Simulation summary

Task: estimate the r²SCAN result for PuIn3 intermetallic [Pm-3m].
Answer: average volume per atom 25.3 Å³/atom

Task: estimate the r²SCAN+U result for Li2Lu2FeO5 (lithium lutetium iron oxide) [P21/m].
Answer: average volume per atom 11.2 Å³/atom

Q: What does r²SCAN give for Cr2GeO5 [P-1]?
A: The average volume per atom is 10.5 Å³/atom.

As measured, Li3NaGeO4 (I41/a) has a volume of 10.90 Å³/atom (293 K, diffraction).
Q: What does PBE give for Li3NaGeO4 [P21/m]?
A: The average volume per atom is 10.7 Å³/atom.

Task: estimate the r²SCAN+rVV10 result for MgMnO6H6 [R3].
Answer: average volume per atom 7.3 Å³/atom

Q: What does r²SCAN+U give for NiVO3 (nickel vanadium oxide) [P-1]?
A: The average volume per atom is 9.8 Å³/atom.

Q: What does r²SCAN+rVV10 give for Eu2TeBr2 [P-3m1]?
A: The average volume per atom is 34.5 Å³/atom.

Task: estimate the r²SCAN+rVV10 result for Tl2HgSiPo4 [I-42m].
Answer: average volume per atom 33.1 Å³/atom